[r2SCAN+rVV10] trigonal B6As3S in P-3m1: calculated energy gap = 1.4 eV
[DFT (r2SCAN)] beta-SbO2 in C2/c, no spin: calculated energy gap = 2.8 eV; vs expt.: SbO2 (Pna21): band gap 3.26 eV (powder, UV-vis absorption at room temperature)
[DFT (r2SCAN)] trigonal Nd2O2S in P-3m1 (remark: 4f levels left out): calculated energy gap = 3.2 eV; vs expt.: band gap 4.28 eV (optical band gap)
[DFT-PBE] ZrCo2Be in Fm-3m: calculated energy gap = 0.0 eV
[DFT (r2SCAN)] orthorhombic titanium manganese platinum antimonide TiMn2Pt3Sb3 in C222: calculated energy gap = 0.0 eV
[DFT (r2SCAN)] tetragonal magnesium niobium nitride MgNb2N4 in I41md: calculated energy gap = 1.6 eV
[hybrid DFT (HSE06)] cubic TaPtIn intermetallic in F-43m: calculated energy gap = 1.5 eV
[DFT (r2SCAN)] monoclinic K4Mn3H2S6 in C2: calculated energy gap = 2.0 eV
[DFT-PBE] KYF4 in P4/mmm, no spin: calculated energy gap = 6.4 eV
[hybrid DFT (HSE06)] rhombohedral potassium silver phosphide K3Ag3P2 in R-3m: calculated energy gap = 1.9 eV
[hybrid DFT (HSE06)] WSBr in F-43m: calculated energy gap = 1.9 eV
[hybrid DFT (HSE06)] BiOSe in C2/m: calculated energy gap = 1.1 eV
[hybrid DFT (HSE06)] chalcopyrite ZnSnP2 in I-42d: calculated energy gap = 1.7 eV; vs expt.: band gap 1.62 eV
[hybrid DFT (HSE06)] RbMgI2Br in P4/mbm: calculated energy gap = 2.6 eV
[hybrid DFT (HSE06)] monoclinic strontium gallium protactinium oxide Sr2GaPaO6 in P21/c: calculated energy gap = 5.2 eV
[DFT (r2SCAN)] monoclinic ordered Rb0.5Na0.5YO2 in P2/m: calculated energy gap = 4.2 eV
[DFT (r2SCAN)] tetragonal calcium zinc nitride Ca4ZnN6 in I4/mmm, no spin: calculated energy gap = 0.0 eV
[hybrid DFT (HSE06)] CsNbBr6 in C2/c: calculated energy gap = 2.4 eV
[HSEsol] Cs2GeBr4 in I4/mmm: calculated energy gap = 1.6 eV
[hybrid DFT (HSE06)] Rb2BaAs2 in R3m: calculated energy gap = 0.7 eV
[DFT (r2SCAN)] RaBa2ScS4Cl in I4/mcm: calculated energy gap = 2.9 eV
[hybrid DFT (HSE06)] NaBiW2O8 in I-4: calculated energy gap = 4.3 eV; vs expt.: NaBiW2O8 (alloy, I41/a): band gap 3.47 eV (optical absorption)
[hybrid DFT (HSE06)] Cs2CdPtCl6 in I4/mmm: calculated energy gap = 2.7 eV
[hybrid DFT (HSE06)] tetragonal CaCuSF in P4/nmm: calculated energy gap = 2.9 eV
[r2SCAN+rVV10] trigonal SrAlSiH in P3m1: calculated energy gap = 0.9 eV; vs expt.: optical gap 0.63 eV (at an unstated temperature, by optical absorption)
[r2SCANh] orthorhombic Mg4TiSiO8 in Pmn21: calculated energy gap = 6.1 eV
[hybrid DFT (HSE06)] tetragonal beryllium telluride BeTe in P42/mnm: calculated energy gap = 2.7 eV; vs expt.: BeTe (F-43m): band gap 2.8 eV
[hybrid DFT (HSE06)] tetragonal HgCdSiTe4 in I-4: calculated energy gap = 1.7 eV
[DFT (r2SCAN)] cubic barium yttrium uranium oxide Ba2YUO6 in Fm-3m: calculated energy gap = 2.0 eV
[hybrid DFT (HSE06)] tetragonal indium zirconium bromide In2ZrBr6 in I4/m: calculated energy gap = 3.0 eV
[hybrid DFT (HSE06)] orthorhombic cesium barium sulfide Cs2BaS2 in Ibam: calculated energy gap = 3.1 eV
[DFT-PBE] GaGeTe in R-3m: calculated energy gap = 0.4 eV